Computed values

With DFT (LDA), we obtain for NaBiS2 (I41/amd) (+2.4% uniaxial strain along [100], other dimensions held) a calculated E$_{g}$^dir of 0.773 eV. Measurements on NaBiS2 (alloy, Fm-3m) find a band gap of 1.4 eV (nanostructure, optical absorption).
With PBE+D2, we obtain for h-boron nitride (P6$_{3}$/mmc) (+2.25% shear, axes [11$\bar{2}$0] and [1$\bar{1}$00]) a calculated E$_{g}$^dir of 3.560 eV. Experiment gives BN (hexagonal (layered), P63/mmc) a smallest direct gap of 6.42 eV (film, 300 K, photocurrent excitation spectroscopy).
Calculations on matlockite-type BaFBr (+2.4% axial strain in the [110] direction) with TPSS yield a calculated E$_{g}$^dir of 5.014 eV. In the lab, unstrained BaFBr (P4/nmm) shows a band gap of 8.3 eV (excitation spectrum threshold).
Calculations on InAl3P2As2 (R3m) (at 2 GPa) with PBE+D3 yield a calculated E$_{g}$^dir of 1.841 eV.
Calculations on ZnCdSSe (P3m1) (under biaxial strain of -1.5% in the (11$\bar{2}$0) plane) with DFT-PBE yield a calculated E$_{g}$^dir of 0.743 eV. Measurements on Cd0.5Zn0.5S0.5Se0.5 (wurtzite, P63mc) find a band gap of 2.43 eV (film, 300 K, optical transmission).
Calculations on alpha-trizinc diphosphide (P4$_{2}$/nmc) (under biaxial strain of +2% in the (100) plane) with PBE0@PBE yield a calculated E$_{g}$^dir of 1.636 eV. When unstrained Zn3P2 (P42/nmc) is measured, the band gap is 1.5 eV.
With DFT-PBE, we obtain for a nanosheet of tungsten(IV) telluride a calculated E$_{g}$^dir of 1.218 eV.
Calculations on InAlO$_{3}$ (R$\bar{3}$) with GW (G0W0@PBE) yield a calculated E$_{g}$^dir of 4.582 eV.
Calculations on ordered Si$_{0.5}$Sn$_{0.5}$ (F$\bar{4}$3m) with DFT-PBE yield a calculated E$_{g}$^dir of 0.351 eV.
Calculations on GaSc3N4 (Cmmm) with PBE0 yield a calculated E$_{g}$^dir of 2.318 eV.
With HSE06@PBE, we obtain for ordered Ge$_{0.5}$Si$_{2.5}$N$_{4}$ (Pm) (under biaxial strain of -2% in the (001) plane) a calculated E$_{g}$^dir of 5.870 eV.
Calculations on ZrSi$_{2}$O$_{6}$ (C222) (under 2 GPa) with DFT-PBEsol yield a calculated E$_{g}$^dir of 5.328 eV.
Calculations on Ga$_{4}$TeSe$_{2}$S (P3m1) with LDA (VWN) yield a calculated E$_{g}$^dir of 0.418 eV.
With GW (G0W0@LDA), we obtain for 2H-molybdenum(IV) telluride (P6$_{3}$/mmc) (+2% axial strain in the [11$\bar{2}$0] direction) a calculated E$_{g}$^dir of 1.189 eV. Measurements on unstrained MoTe2 (P63/mmc) find a smallest direct gap of 1.03 eV (room-temperature photoluminescence).
Calculations on ordered Hf$_{0.25}$Zr$_{0.75}$S$_{2}$ (P$\bar{4}$2m) (under 3 GPa) with GFN1-xTB (tight binding) yield a calculated E$_{g}$^dir of 0.627 eV.
Calculations on ordered Mg$_{0.5}$Zn$_{0.5}$O (P$\bar{4}$m2) (under 4 GPa) with AM05 yield a calculated E$_{g}$^dir of 2.092 eV. As measured, Mg0.5Zn0.5O (alloy, P63mc) has a band gap of 4.5 eV (film).